First-principles data

Ta₂CN in Cmc2₁ was studied in BLYP, where its density of states within about 0.2 eV of the Fermi level equals 0.552 states/eV per atom.

Within vdW-DF-C09, copper oxide (Cu₃O) in P3̄1m (at a pressure of 6 GPa) is found to have a density of states within about 0.2 eV of the Fermi level of 0.224 states/eV per atom.

Within r2SCAN+D3(BJ), HfZrSnS6 in R3 (at 0.5 GPa) is found to have a volume of 22.5 Å³/atom.

Within PET-OMat-S (machine-learned potential), GeSn10C in P3m1 is found to have a lowest optical phonon at the zone centre (negative if imaginary) of 21.67 cm⁻¹.

ordered TaW₀.₅Mo₁.₅ in Amm2 was studied in EAM (force field) (remark: without LO-TO splitting), where its highest zone-center phonon frequency equals 245 cm-1.

Within DFT (r2SCAN), BaSe₂Te in Cc (remark: doubtful: it relaxed to a cell whose proportions differ from the given one's by over 8%) is found to have a lowest optical phonon at the zone centre (negative if imaginary) of 25.69 cm⁻¹.

Co2HfV in P4/mmm was studied in PET-OMat-S (machine-learned potential), where its highest zone-centre vibration of the computed cell equals 223.4 cm⁻¹ and its energy of mixing from CoV and CoHf in the Pm-3m structure equals 73.91 meV/atom.

Within DFT (r2SCAN), SrBiPO₆ in P312 is found to have a lowest optical phonon at the zone centre (negative if imaginary) of 113.7 cm⁻¹, a mean electronic relative permittivity of 3.928, a long-wavelength refractive index (mean over directions) of 1.982 and a birefringence (extraordinary less ordinary index) of -0.384.

barium silicide (BaSi₂) in P4₃32 (-1% (111) biaxial strain) was studied in DFT-PBEsol (remark: without LO-TO splitting), where its highest zone-center phonon frequency equals 384 cm-1. Measurements on BaSi2 (orthorhombic, Pnma) find a highest zone-centre phonon of 486 cm⁻¹ (film, Raman microscopy).

Within hybrid DFT (HSE06), Na₂InSbI₅Br in P1 is found to have a calculated band gap of 1.75 eV.

cesium neodymium oxide (CsNdO₂) in R3̄m (at a pressure of 2 GPa) was studied in PBE0-1/3, where its net magnetic moment equals 0.75 μB/atom.

Within DD-r2SCANH, NaCuC2 in P4/mmm (-1% uniaxial strain along [100]) is found to have a calculated band gap of 2.52 eV.

Sr₄CdCuP₂As₂ in Pm was studied in hybrid DFT (HSE06), where its calculated band gap equals 0.00 eV.

Within DFT-PBEsol, KGeSb in P3m1 is found to have a bulk modulus of 29 GPa.

intermetallic BaMgPdCd in R3m was studied in DFT (LDA), where its density of states within about 0.2 eV of the Fermi level equals 0.585 states/eV per atom and its mean Fermi velocity equals 5.175 10⁵ m/s.

Within r2SCAN+rVV10, vanadium telluride (VTe₂) in P6̄m2 (same cell size and shape as MoTe₂) is found to have a largest spin moment on one atom of 1.220 μB.

Within hybrid DFT (HSE06), ordered MgAs₀.₅P₃.₅ in P1 (-1% (001) biaxial strain) is found to have a volume of 19.8 Å³/atom.

BeMg3TeS3 in Cm was studied in v2-sregTM, where its mean electron effective mass equals 0.29 m_e.

barium strontium hafnium sulfide (BaSrHfS₄) in P2₁/m was studied in DFT (r2SCAN), where its hole mass (harmonic mean over directions) equals 1.464 m_e.

Within evGW0@PBEsol, Zn₃Se₂Te in C222 is found to have a calculated smallest direct gap of 1.011 eV.

HfZrCS in P6₃mc was studied in LDA+SOC (remark: doubtful: it includes the strain energy of another functional's geometry), where its formation energy equals -1.53 eV/atom.

Within PET-MAD-S 1.6 (machine-learned potential), AlBNP in Pmm2 (+1.2% uniaxial strain parallel to [001]) (remark: doubtful: it relaxed to a cell whose proportions differ from the given one's by over 8%) is found to have an energy relative to the unstrained cell of 1.090 meV/atom and a uniaxial stress, positive in tension of 2.456 GPa.

SrZrO2S in P4mm was studied in DFT-PBEsol (remark: without LO-TO splitting), where its highest zone-center phonon frequency equals 502 cm-1.

zinc-blende BeS in F-43m (+2% uniaxial strain along [110]) was studied in PET-OMat-S+D3(BJ) (machine-learned potential), where its energy relative to the unstrained cell equals 2.877 meV/atom and its uniaxial stress, positive in tension equals 3.319 GPa.

LaYO3 in P63/mmc was studied in vdW-DF3-opt2, where its calculated band gap equals 3.33 eV.

Within DFT (r2SCAN), CsMgAgSe2 in Cmme is found to have a static dielectric constant of 8.8.

full-Heusler ScCo₂Sn was studied in DFT (LDA), where its net magnetic moment equals 0.25 μB/atom. In experiments on ScCo2Sn (Fm-3m), the saturation moment per atom is 0.255 μB (at 4.2 or 5 K).

Mg₆Ga₃Si₂Ge in C2 was studied in hybrid DFT (HSE06), where its volume equals 19.6 Å³/atom.

ZrGe₂S₅Te in Cm was studied in r2SCAN+rVV10, where its mean distance from Ge to its 6 nearest neighbours equals 2.604 Å and its mean distance from Zr to its 6 nearest neighbours equals 2.646 Å.

Within DFT (r2SCAN), ordered SiSe₀.₅S₁.₅ in C2 (remark: doubtful) is found to have a mean electron effective mass of 0.50 m_e.

lutetium niobium oxide (LuNbO₄) in P4/nbm was studied in DFT (r2SCAN), where its calculated band gap equals 3.95 eV.

Within rev-vdW-DF2, LaBiRuAlO₆ in R3 is found to have a net magnetic moment of 0.10 μB/atom.